formula; symmetry; functional; remark; result; measured
LiI; Fm-3m; optB88-vdW; -; volume 26.8 Å³/atom; volume 27.00 Å³/atom (diffraction)
Ni2MnIn; Fm-3m; BLYP; -; lattice constant a 6.163 Å; a = 6.067 Å (L2_1 Heusler, cubic, 293 K, X-ray diffraction)
Nb2CAs MAX phase; P63/mmc; PBE0; the same as without the splitting, since it is a metal in PBE0; highest phonon at Γ with LO-TO splitting 632 cm⁻¹; -
cubic SrF2; Fm-3m; RPBE; -; lattice constant a 5.964 Å; a = 5.802 Å (fluorite, powder, raw material, X-ray diffraction)
zircon-type LuVO4; -; B3LYP; without LO-TO splitting; top optical phonon 922 cm-1; highest zone-centre phonon 901 cm⁻¹ (Raman)
tetragonal Rb2Cu2TiS4; P42/mcm; PBE0; -; calculated band gap 3.33 eV; band gap 2.19 eV (optical absorption)
orthorhombic PbFeO(BO3); Pnma; PBE+U; in its own antiferromagnetic order; net moment 0.00 μB/atom; -
γ-Ag2WO4; Fd-3m; DFT (r2SCAN); -; volume 14.6 Å³/atom; -
calcite-type FeBO3; -; HSEsol; -; energy of formation -2.18 eV/atom; -
γ-CsPbI3; Pnma; DFT-PBE; -; energy of formation -1.04 eV/atom; formation enthalpy -538.9 kJ/mol (solution calorimetry in DMSO)
MgO; Fm-3m; PBE0; -; lattice constant a 4.202 Å; a = 4.21 Å (powder, X-ray diffraction)
FeGe2; I4/mcm; DFT (LDA); -; energy of formation -0.13 eV/atom; -
M'-type YTaO4; -; HSE06+D3; -; calculated least direct gap 6.19 eV; YTaO4 (C2/c): band gap 5.0 eV (transmittance)
hübnerite (MnWO4); -; BEEF-vdW; -; bulk modulus 114 GPa; bulk modulus 131 GPa (single crystal, high-pressure single-crystal diffraction of Macavei and Schulz)
monoclinic WO3; P21/c; vdW-DF2; it relaxed far from the starting structure; calculated least direct gap 1.61 eV; smallest direct gap 3.5 eV (direct optical gap, photoelectrochemical)
orthorhombic YNiC2; Amm2; B3LYP; -; Debye temperature 582 K; YNiC2 (Cm): Debye temperature 582 K (calorimetric, relaxation calorimetry)
perovskite KZnF3; Pm-3m; MS2; -; volume 13.2 Å³/atom; volume 13.29 Å³/atom (diffraction)
AlVTe2O8; P21/c; AM05; -; "lattice constant a 8.097 Å; lattice constant b 4.851 Å; lattice constant c 17.604 Å; cell angle β 112.53 degrees"; a = 7.935 Å (298 K, X-ray diffraction, on the paper's own axes)
GaAs; -; LAK; without LO-TO splitting; top optical phonon 263 cm-1; highest zone-centre phonon 268.2 cm⁻¹ (far-infrared ellipsometry)
monoclinic BaSnS2; P21/c; LAK; -; volume 31.1 Å³/atom; volume 28.57 Å³/atom (diffraction)
ScF3; Pm-3m; HSEsol; of the electrons alone, at long wavelengths; "refractive index 1.43; birefringence 0.000"; refractive index 1.4 (single crystal, refractometry at 589 nm)
CsCu2I3; Cmcm; DFT (r2SCAN); -; "lattice constant a 10.159 Å; lattice constant b 13.431 Å; lattice constant c 6.324 Å"; a = 10.548, b = 13.172, c = 6.097 Å (diffraction, on the paper's own axes)
monoclinic BiMnO3; C2/c; r2SCAN+U, corrected for spin-orbit coupling; -; energy of formation -1.59 eV/atom; -
pyrochlore Nd2Zr2O7; -; HSEsol; -; energy of formation -3.68 eV/atom; formation enthalpy -967.24 kcal/mol, or -3.8131 eV/atom (298 K)